DFT results

crystal	symmetry	case	functional	result	measured
C6H14N4	C2/c	(111) surface	r²SCAN+rVV10	surface energy per unit area 0.2 J/m²	-
BiSb (bismuth antimonide)	R3m, rhombohedral	(011̄2) facet	r²SCAN+rVV10	surface energy per unit area 0.4 J/m²	-
Na₂SnF₆ (sodium hexafluorostannate)	P4₂/mnm, tetragonal	-	HSE06	calculated Eg (direct) 7.67 eV	-
titanite-type AlCaSiO₄F	-	-	r2SCAN	modulus of rigidity 83 GPa; tensile modulus 207 GPa	-
Ir₂Si (iridium silicide)	Pnma, orthorhombic	-	r2SCAN	formation energy -0.5 eV atom⁻¹	-
Ba₃Nb₄O₁₂ (barium niobium oxide)	Im3̄m, cubic	-	r2SCAN	modulus of rigidity 115 GPa; tensile modulus 287 GPa	-
CHCl₃ (chloroform)	Pnma, orthorhombic	-	r²SCAN+rVV10	V/N 19 Å³ per atom	volume 20.42 Å³/atom (120 K, diffraction)
D03 GaFe₃	Fm3̄m, cubic	(100) facet	PBEsol	work function φ 4.4 eV	-
LiNO₃ (lithium nitrate)	R3̄c, rhombohedral	-	diffusion Monte Carlo on cohesion (with LDA's fixed nodes)	cohesive energy E_coh from diffusion quantum Monte Carlo 3.79 eV atom⁻¹	-
LiPrGe₂ (lithium praseodymium germanide)	Pnma, orthorhombic	(102) facet	r2SCAN	surface energy per unit area 0.9 J/m²	-
Th₃AlC₃ (thorium aluminum carbide)	P4/mmm, tetragonal	(102) facet	r2SCAN	surface energy per unit area 1.3 J/m²	-
Ni3In	Pm-3m	-	r2SCAN	formation energy 0.0 eV atom⁻¹	Ni3In (P63/mmc): formation enthalpy -0.1216 eV/atom (298.15 K, experimental value quoted from Schmid)
(NH₄)₂Cu(C₂O₄)₂	P2₁/c, monoclinic	-	r²SCAN+rVV10	V/N 9 Å³ per atom	-
CaTh₃N₄ (calcium thorium nitride)	Cmmm, orthorhombic	(201) facet	r²SCAN+rVV10	work function φ 2.3 eV	-
BaPt₂As₂ (barium platinum arsenide)	I4/mmm, tetragonal	-	r2SCAN	magnetic moment 0.0 μB/atom	-
Magnéli phase V₅O₉	-	-	HSE06	calculated electronic band gap 0.8 eV	band gap 0.2 eV